Calculated properties

Within r²SCAN, GaCoMg (Imma) is found to have a modulus of rigidity of 71 GPa and a Young's modulus (Y) of 174 GPa. Within r²SCAN, the (11̄0) Rh₇ScBa₈F₄₀ surface (P1̄) is found to have a specific surface energy of 0.22 J/m². Within HSE06 with spin-orbit coupling where it matters, averaged at 300 K, over all directions, Cu2ZnSnSe2S2 (Fmm2) is found to have an average effective mass of holes with the HSE06 hybrid functional of 0.54 m_e. Mg₂₃Ba₆ (Fm3̄m) was studied in r²SCAN+rVV10 (remark: the magnetic order is undecided), where its net magnetization equals 0.03 μB per atom. Within the study of adsorption in HSE06+D4 (starting from r²SCAN+rVV10's structures), the (010) InCdBr₃ surface (Pnma) (slab: large) is found to have an energy change on hydrogen adsorption using the HSE06 hybrid functional with Grimme's D4 dispersion of 1.76 eV. Within r²SCAN, Ti2Ta2NbC5 (R3m) is found to have a ρ_calc of 9.41 g/cm3, a cohesion energy of 7.79 eV atom⁻¹ and a total density of states (TDOS) at EF of 0.29 per eV per atom. Al₃Rh₂Sr (Cmcm) was studied in r²SCAN, where its modulus of rigidity equals 46 GPa and its Young's modulus (Y) equals 120 GPa. The (104) surface of Li3PdAu4 (P4/mmm) was studied in r²SCAN, where its DFT-r2SCAN OH adsorption energy equals -0.76 eV, its DFT-r2SCAN OOH adsorption energy equals 2.77 eV and its r2SCAN adsorption energy difference (OH minus OOH) equals -3.531 eV. Within r²SCAN+rVV10, a neutral I vacancy in PbTl₆I₈ (Fm3̄m) (I-rich) is found to have a defect formation enthalpy ΔHf of 2.62 eV. Pd₈MnTe₂ (C2/m) was studied in r²SCAN, where its equilibrium crystal shape (ECS) elongation equals 1.09, its Wulff shape flatness equals 1.76, its dominant facet family's share of the equilibrium crystal shape (ECS) area equals 39.1 %, its average surface energy γ_avg of the Wulff particle equals 0.88 J/m², its formation energy of a 5 nm nanoparticle equals -0.193 eV atom⁻¹ and its particle sphericity from the Wulff construction equals 0.88. Within r²SCAN+rVV10, SnNaCs (P3̄m1) is found to have an average volume per atom of 52.9 Å³ per atom. the (001) PtSiSb surface (Pbca) was studied in r²SCAN, where its workfunction equals 5.03 eV. Within r²SCAN+rVV10, In5P3Te3 (Cm) is found to have a ρ_calc of 5.31 g/cm3, a formation energy ΔEcp relative to the most competing phases of 26 meV atom⁻¹ and a cohesion energy of 3.20 eV atom⁻¹. Within r²SCAN, Fe₂PrGe₂ (I4/mmm) is found to have a ΔEf of -0.45 eV atom⁻¹. Within r²SCAN, the (100) CdHg₂Se₂S surface (Cmc2₁) is found to have a valence band maximum below the vacuum level of 5.88 eV. Within GGA-PBEsol, Nb₃CuO₈ (P2₁/c) is found to have a ΔEf of -2.39 eV atom⁻¹. Interstitial H in HfZrN2 (R-3m) was studied in r²SCAN, where its Eb of one added H atom equals -1.32 eV, its volume occupied by a single inserted H atom equals 3.2 Å3 and its M_tot(host cell + one H atom) − M_tot(host cell) equals 0.00 Bohr magnetons. ZnSr₂Ge₂O₇ melilite was studied in r²SCAN, where its calculated minimum direct band gap equals 3.80 eV. Measurements on it find a band gap of 4.31 eV (powder, 295 K, diffuse reflectance). NiHfSi (Pnma) was studied in r²SCAN, where its ΔEf equals -0.92 eV atom⁻¹. the (201) cerium tetraboride surface (P4/mbm) was studied in r²SCAN, where its specific surface energy equals 2.12 J/m². the (001) USb₂O₆ surface (C2/m) was studied in r²SCAN+rVV10, where its valence band maximum below the vacuum level equals 6.03 eV. Zr₃GeO₈ (I4̄2m) was studied in r²SCAN, where its ΔEf equals -3.27 eV atom⁻¹. Within HSE, gugiaite (BeCa₂Si₂O₇) is found to have a calculated bandgap of 6.93 eV. Zr₇CeSr₈O₂₄ (P1̄) was studied in r²SCAN0, where its average volume per atom equals 13.9 Å³ per atom.